{"compound": "Li4MnCr3O8", "space_group": "C2/m", "method": "r2SCAN+U", "atomic volume [Å^3/atom]": 8.8}
{"compound": "ytterbium gold antimonide (YbAuSb)", "space_group": "No. 186", "method": "r2SCAN", "magnetic moment per atom [Bohr magnetons per atom]": 0.00}
{"compound": "V2TeSeI2", "space_group": "No. 44", "method": "r2SCAN+rVV10", "volumetric mass density [g/cc]": 5.71, "energy relative to competing phases [meV atom⁻¹]": 60, "E_coh [eV/atom]": 3.73}
{"compound": "intermetallic Sc4Pt7Ga6", "space_group": "No. 229", "method": "PBEsol, Reuss's bound at 300 K", "PBEsol-calculated K_Reuss at 300 K [GPa]": 155}
{"compound": "potassium manganese iron telluride (KMnFeTe3)", "space_group": "No. 63", "method": "r2SCAN", "magnetic moment per atom [Bohr magnetons per atom]": 0.00}
{"compound": "intermetallic Y2AuIn", "space_group": "No. 225", "method": "r2SCAN", "volumetric mass density [g/cc]": 8.13, "energy relative to competing phases [meV atom⁻¹]": 63, "E_coh [eV/atom]": 4.24, "DOS at the Fermi level [per eV per atom]": 0.51}
{"compound": "manganese tin chloride (MnSnCl4)", "space_group": "No. 43", "method": "r2SCAN+U+rVV10", "ΔE_f [eV/atom]": -1.33}
{"compound": "Be2P2O7 (beryllium diphosphate)", "space_group": "No. 5", "method": "r2SCAN+rVV10", "atomic volume [Å^3/atom]": 11.6}
{"compound": "La4Ni3Zn5", "space_group": "Pm", "method": "PBE", "bulk modulus [GPa]": 63}
{"compound": "Ra2LuNbO6", "space_group": "R-3m", "method": "r2SCAN", "calculated band gap [eV]": 2.61}
{"compound": "Si9H", "space_group": "R-3m", "method": "PBE", "magnetic moment per atom [Bohr magnetons per atom]": 0.00}
{"compound": "WCoGe", "space_group": "Pnma", "method": "r2SCAN", "ΔE_f [eV/atom]": 0.10}
{"compound": "scandium zirconium nitride (ScZrN2)", "space_group": "No. 123", "method": "derived from r2SCAN and from the RPA on formation and cohesion (on PBE's orbitals)", "RPA correction to the formation energy [eV/atom]": 0.13}
{"compound": "cubic Laves phase Co2Sc", "system": "ISPIN = 1", "method": "r2SCAN", "bulk modulus [GPa]": 177}
{"compound": "ErPtZn", "space_group": "Pnma", "method": "r2SCAN", "volumetric mass density [g/cc]": 12.56, "energy relative to competing phases [meV atom⁻¹]": -77, "DOS at the Fermi level [per eV per atom]": 0.42}
{"compound": "potassium barium arsenide (KBaAs)", "space_group": "No. 194", "method": "r2SCAN+rVV10", "atomic volume [Å^3/atom]": 32.8}
{"compound": "NbSe2Br2", "space_group": "No. 12", "method": "vdW-DF-cx", "volumetric mass density [g/cc]": 5.40, "energy relative to competing phases [meV atom⁻¹]": -14}
{"compound": "PdBi", "space_group": "P213", "method": "PBE", "volumetric mass density [g/cc]": 11.86, "energy relative to competing phases [meV atom⁻¹]": 125, "E_coh [eV/atom]": 3.31, "DOS at the Fermi level [per eV per atom]": 0.23, "experiment": "PdBi (sobolevskite, P63/mmc): density 11.88 g/cm³ (X-ray density)"}
{"compound": "lithium chromium vanadium sulfide (Li3Cr3V2S8)", "space_group": "No. 164", "system": "transition: Curie", "method": "PBE force theorem", "θ_CW (magnetic force theorem) [K]": -235}
{"compound": "Zn2CoO4", "space_group": "Imma", "method": "PBE", "ΔE_f [eV/atom]": -1.17}
{"compound": "gadolinium zinc antimonide (Gd2ZnSb4)", "space_group": "No. 119", "method": "r2SCAN", "bulk modulus [GPa]": 62}
{"compound": "rubidium manganese fluoride (RbMn2F6)", "space_group": "No. 74", "method": "r2SCAN+U", "maximum local magnetic moment [μ_B]": 4.10, "μ_0M_s [T]": 0.72, "E(lowest non-FM order) − E(FM) [meV per magnetic atom]": 12}
{"compound": "K2OsO2(OH)4", "space_group": "I4/m", "method": "r2SCAN+rVV10", "magnetic moment per atom [Bohr magnetons per atom]": 0.00}
{"compound": "sodium zinc sulfide (Na2ZnS2)", "space_group": "No. 72", "method": "HSE06", "calculated E_g^dir [eV]": 3.49, "volumetric mass density [g/cc]": 2.74, "energy relative to competing phases [meV atom⁻¹]": 8}
{"compound": "bismuth tin bromide (BiSnBr2)", "space_group": "No. 11", "system": "gap: HSE06, wavelength: 589, thickness: 500", "method": "r2SCAN+rVV10 with independent particles and HSE06's gap, at long wavelengths", "n(0) (IPA)": 3.13, "IPA birefringence Δn(0) in the static limit": 0.093}
{"compound": "Zr2NTe2", "space_group": "P-3m1", "method": "vdW-DF-cx", "atomic volume [Å^3/atom]": 20.8}
{"compound": "intermetallic TaGa3", "space_group": "No. 139", "method": "r2SCAN", "magnetic moment per atom [Bohr magnetons per atom]": 0.00}
{"compound": "lanthanum nickel scandium oxide (La2NiScO6)", "space_group": "No. 12", "method": "r2SCAN+U", "magnetic moment per atom [Bohr magnetons per atom]": 0.00}
{"compound": "KH3PO4F", "space_group": "No. 143", "method": "r2SCAN+rVV10", "atomic volume [Å^3/atom]": 10.9, "experiment": "KH3PO4F (P21/c): volume 11.80 Å³/atom (150 K, diffraction)"}
{"compound": "Pb29O50", "space_group": "Pm", "system": "no spin", "method": "r2SCAN+rVV10", "volumetric mass density [g/cc]": 8.56, "E_coh [eV/atom]": 3.98}
{"compound": "rubidium cobalt tantalum sulfide (RbCo2TaS4)", "space_group": "No. 8", "method": "r2SCAN+rVV10", "maximal altermagnetic spin-splitting energy [eV]": 0.24, "average altermagnetic (AM) splitting of opposite-spin bands [eV]": 0.046, "energy gain of the most stable altermagnetic configuration over the lowest non-altermagnetic one [meV per magnetic atom]": 0.0}
{"compound": "strontium gold thorium oxide (SrAu2ThO4)", "space_group": "No. 12", "method": "HSE06", "magnetic moment per atom [Bohr magnetons per atom]": 0.00}